Formula; Space group; System; Theory; Result; experiment
TaGeC2; P3m1; P3m1 order with 25% unlike pairs; r2SCAN; atomic volume 13.1 Å³ per atom; -
4H-zinc sulfide; -; relaxed from P63mc polymorph 2; MACE-MPA-0+D3(BJ) (machine-learned potential); atomic volume 19.5 Å³ per atom; volume = 19.81 Å³/atom (4-layer polytype, diffraction)
GdCo5; P6/mmm; -1.5% uniaxial deformation along [0001]; SevenNet-0 (machine-learned potential); atomic volume 13.9 Å³ per atom; unstrained GdCo5 (P6/mmm): volume = 14.12 Å³/atom (diffraction)
Au5Pd; R32; -; LDA; atomic volume 16.4 Å³ per atom; -
Ca2MnZn2Ga9; C222; -; PBE; atomic volume 18.9 Å³ per atom; -
lautite (CuAsS); -; -0.5% equibiaxial strain in (010); r2SCAN; "maximum first-shell bond length around sulfur 2.285 Å; (010) out-of-plane strain 0.419 %"; -
IrCoNi2Si4; Pm; +3% biaxial strain in the (001) plane; MACE-MPA-0 (machine-learned potential); atomic volume 13.0 Å³ per atom; -
SrCaGaTaO6; I-4; -; MACE-MPA-0 (machine-learned potential); atomic volume 12.3 Å³ per atom; -